Task: estimate the PBE+D3(BJ) result for monoclinic YCI [No. 12].
Answer: volume 23.8 Å³ per atom
In experiments on it, the volume is 24.03 Å³/atom (diffraction).

Q: What does LDA give for neutral Li at an interstitial site in triclinic ordered Cd<sub>0.75</sub>Zn<sub>0.25</sub>S [No. 1] (supercell size: 32 atoms, reference: pure elements)?
A: The defect formation energy is -0.18 eV.

Q: What does MACE-MPA-0 (machine-learned potential) give for a neutral Cd-on-Te antisite (site 1 of 2) in Be3CdS2Te2 [R3m] (32-atom cell, from the pure elements)?
A: The defect formation energy is 2.78 eV.

Q: What does HSE give for a Sb-on-W substitution (next to 6 Se) in a sheet of ordered WSe<sub>1.75</sub>S<sub>0.25</sub> (8.33% Sb substitution) (remark: doubtful: the k-mesh, or the interpolation on it, may be too coarse)?
A: The ionization potential is 5.11 eV.

Task: estimate the r²SCAN result for monoclinic yttrium tantalate (100) [No. 4] (thickness t = 10.2 Å).
Answer: ionization potential 7.02 eV

Task: estimate the GGA-PBE result for rhombohedral Al<sub>2</sub>NP (11-20) [No. 160] (thickness t = 7.0 Å).
Answer: electron affinity 3.94 eV

Task: estimate the MACE-MPA-0 (machine-learned potential) result for monoclinic Ga<sub>2</sub>Al<sub>2</sub>CO<sub>4</sub> [No. 9].
Answer: shear modulus (Hill average) 48.94 GPa, Young's modulus (Hill average) 125.4 GPa, highest zone-centre vibration of the computed cell 763.5 cm⁻¹, energy of mixing from Al4CO4 and Ga4CO4 in the Cmc21 structure -9.990 meV/atom, Poisson's ratio (Hill average) 0.281 and longitudinal speed of sound in a polycrystal 6.543 km/s

Q: What does PW91 give for monoclinic Cu<sub>3</sub>In<sub>2</sub>ScO<sub>6</sub> (010) [No. 12] (thickness t = 9.8 Å) (remark: doubtful: it includes the strain energy of another functional's geometry)?
A: The surface energy is 0.93 J/m².

Q: What does HSE give for monoclinic Al<sub>4</sub>RuOs (100) [No. 12] (thickness t = 16.7 Å)?
A: The calculated band gap is 0.00 eV.

Task: estimate the r²SCAN result for cubic PdRbCsCl<sub>6</sub> [No. 216].
Answer: energy of formation -1.43 eV per atom

Task: estimate the GGA-PBEsol result for trigonal CSi<sub>3</sub> (11-20) [No. 156] (thickness t = 8.4 Å) (remark: doubtful: the gap is so narrow that the bands may be crossed or inverted).
Answer: calculated smallest direct gap 0.279 eV

Q: What does r²SCAN give for metallic rhodium (111) (thickness t = 8.7 Å)?
A: The work function is 5.13 eV.
Measurements on it find a work function of 5.46 eV (single crystal, (111) face, recommended value from a review of measurements).

Q: What does GGA-PBEsol give for monoclinic NiCo<sub>3</sub>Si<sub>8</sub> [No. 12]?
A: The lattice constant a is 6.514 Å, the lattice constant b is 3.761 Å and the lattice constant c is 12.50 Å.

Task: estimate the MACE-MPA-0 (machine-learned potential) result for geikielite (magnesium metatitanate) [No. 148].
Answer: highest zone-centre vibration of the computed cell 698.1 cm⁻¹

Task: estimate the GGA-PBEsol result for cubic ordered GaSb<sub>0.75</sub>P<sub>0.25</sub> [No. 215].
Answer: energy of formation -0.14 eV per atom

Task: estimate the GGA-PBEsol result for hexagonal MoTaC<sub>2</sub> (11-20) [No. 187] (thickness t = 4.4 Å).
Answer: surface energy 3.36 J/m²

Task: estimate the PET-OMat-S+D3(BJ) (machine-learned potential) result for In2SeS [P63mc] (remark: without LO-TO splitting).
Answer: top optical phonon 269 cm⁻¹

Q: What does r²SCAN give for a slab cut parallel to the (111) plane of GaNi<sub>3</sub> (thickness: approx. 8 Å) (remark: doubtful)?
A: The work function is 4.83 eV.

Task: estimate the GGA-PBE result for hexagonal Mg<sub>3</sub>SeTe<sub>2</sub> (10-10) [No. 186] (thickness t = 3.9 Å).
Answer: ionization potential 5.68 eV

Q: What does GGA-PBEsol give for monoclinic Al<sub>6</sub>PAs<sub>5</sub> [No. 6]?
A: The energy of formation is -0.45 eV per atom.

Task: estimate the HSE06@PBE result for trigonal LiNa<sub>2</sub>F<sub>3</sub> (10-10) [No. 164] (thickness t = 8.2 Å).
Answer: calculated band gap 7.25 eV

Task: estimate the RPBE result for trigonal K<sub>2</sub>BiAsSnS<sub>6</sub> [No. 143] (remark: doubtful: it includes the strain energy of another functional's geometry).
Answer: energy of mixing from K2As2SnS6 and K2Bi2SnS6 in the P-3 structure 25.91 meV/atom

Task: estimate the GGA-PBE result for orthorhombic Hf<sub>2</sub>AlRbS<sub>4</sub>O<sub>2</sub> [No. 65].
Answer: hole mass (harmonic mean over directions) 0.774 m_e

Q: What does MS2 give for a neutral native Ga interstitial in monoclinic ordered Ga<sub>0.6</sub>Al<sub>0.4</sub>P [No. 8] (supercell size: 30 atoms, reference: pure elements) (remark: doubtful: it includes the strain energy of another functional's geometry)?
A: The defect formation energy is 4.05 eV.

Task: estimate the PW91 result for the (100) surface of Co6Pd [C2/m] (11.7 Å film).
Answer: net moment 1.52 μB per atom

Q: What does GGA-PBEsol give for the (110) surface of rock-salt ScN [Fm-3m] (9.5 Å film)?
A: The ionization potential is 3.37 eV.

Task: estimate the RPBE result for the (101) surface of Ir2Cu [I4/mcm] (3.5 Å film).
Answer: density of states within about 0.2 eV of the Fermi level 1.028 states/eV per atom

Q: What does LAK give for a slab cut parallel to the (010) plane of strontium chloride (thickness: approx. 13 Å)?
A: The electron affinity is 2.36 eV.

Q: What does GGA-PBEsol give for Ni substituting for Ti in tetragonal SrTiO3 [I4/mcm] (1 in 8)?
A: The lattice constant a is 5.471 Å, the lattice constant c is 7.772 Å, the mean distance from the doped site to its 6 nearest neighbours is 1.897 Å and the change in volume per atom is -1.468 %.

Q: What does rSCAN give for tetragonal SnGaIn<sub>2</sub>Ag<sub>12</sub> [No. 139] (remark: doubtful: it includes the strain energy of another functional's geometry)?
A: The energy of mixing from Ag6InSn and Ag6InGa in the P4/mmm structure is 4.327 meV/atom.

Q: What does LDA give for rhombohedral BiSb<sub>7</sub>Te<sub>12</sub> [No. 160]?
A: The volume is 31.2 Å³ per atom.

Task: estimate the r²SCAN result for a neutral vacant P site (site 1 of 5) in monoclinic ordered In<sub>0.4</sub>Ga<sub>0.2</sub>Al<sub>0.4</sub>P [No. 8] (30-atom supercell) (remark: doubtful: the moment doesn't fit the electron count, so bands are partly filled on this k-mesh).
Answer: net spin moment of the cell 0.876 μB and largest spin moment on one atom 0.065 μB